First-principles data

* orthorhombic AlSc₅N₆ in Cmmm, No. 65: PET-OMAD-S (machine-learned potential) lowest optical phonon frequency at Γ (imaginary shown as negative) 62.63 cm⁻¹
* IrKS₂, (112̄0)-oriented film, film thickness ~11 Å, plane indexed on the ordered lattice, Rb replacing the outermost K atoms: GGA-PBEsol theoretical minimum vertical band gap 0.408 eV
* orthorhombic GaCdPd₁₀As₂ in Pmmm, No. 47, Ag-on-Pd substitution (AgPd) (next to 2 As), 10% Ag substitution: r²SCAN (remark: doubtful: the average over energy may be far from the value at the Fermi level itself, and can even change the other way) average DOS within approximately ±0.4 eV of the Fermi level 0.217 states/eV per atom
* AlScGe, (100)-oriented film, film thickness ~8 Å, plane indexed on the ordered lattice, Tl replacing the outermost Al atoms: GGA-PBEsol mean nearest-neighbour distance 2.638 Å, thickness between the outermost atoms 6.901 Å, nearest-neighbor distance between a substituted site and the rest of the film 2.731 Å
* Pt2Ag3 in P42/m, (110) surface, 8.9 Å film: HSE workfunction 4.67 eV
* tetragonal AgLaOSe in P4/nmm, No. 129, neutral Ag-site vacancy (VAg), calculated in a cell of 32 atoms: r²SCAN theoretical largest eigenvalue gap in the neighborhood of the Fermi level 1.905 eV, theoretical HOMO-LUMO gap 0.000 eV
* hexagonal LiCl in P6₃/mmc, No. 194, neutral Cl-site vacancy (VCl), calculated in a cell of 48 atoms: vdW-DF-cx theoretical largest eigenvalue gap in the neighborhood of the Fermi level 4.050 eV, theoretical HOMO-LUMO gap 1.313 eV [measured: undoped LiCl (Fm-3m): band gap = 9.4 eV]
* tetragonal rutile VO₂, Se-on-O substitution (Se_O), 1 in every 16 substituted: r²SCAN mean dopant–neighbour distance over the 3 closest atoms 2.448 Å